Measurements on CuAl (C2/m) find a volume of 14.03 Å³/atom (diffraction). η2-CuAl [C2/m] was studied in r2SCAN, where its volume equals 14 Å³ per atom. tetragonal Bi2 O1 Sr1 Ti2 [P4/mmm] was studied in PBEsol, where its shear modulus equals 15 GPa and its Young's modulus equals 43 GPa. AlGeO3 [P-31m] was studied in r2SCANh, of the electrons alone, at long wavelengths, where its birefringence equals 0.082 and its refractive index equals 1.788. K2S5 [P212121] was studied in DD-RSH-CAM, where its calculated excess of the least direct gap over the band gap by DD-RSH-CAM equals 0.08 eV. The (102) surface of Cu2BeSiTe4 [I-4] was studied in r2SCAN+rVV10 (remark: may be polar), where its surface energy equals 0.6 J/m². monoclinic Ca2 P2 Se6 [P21/c] was studied in HSE06, where its calculated least direct gap equals 3.19 eV. Within r2SCAN+rVV10, KAg2TaSe4 [Ama2] is found to have a formation energy of -0.7 eV per atom. Within strained cells' stresses (r2SCAN+rVV10), rhombohedral In1 S6 Sc3 [R3] is found to have a longitudinal modulus, as AMSET was given it of 135 GPa.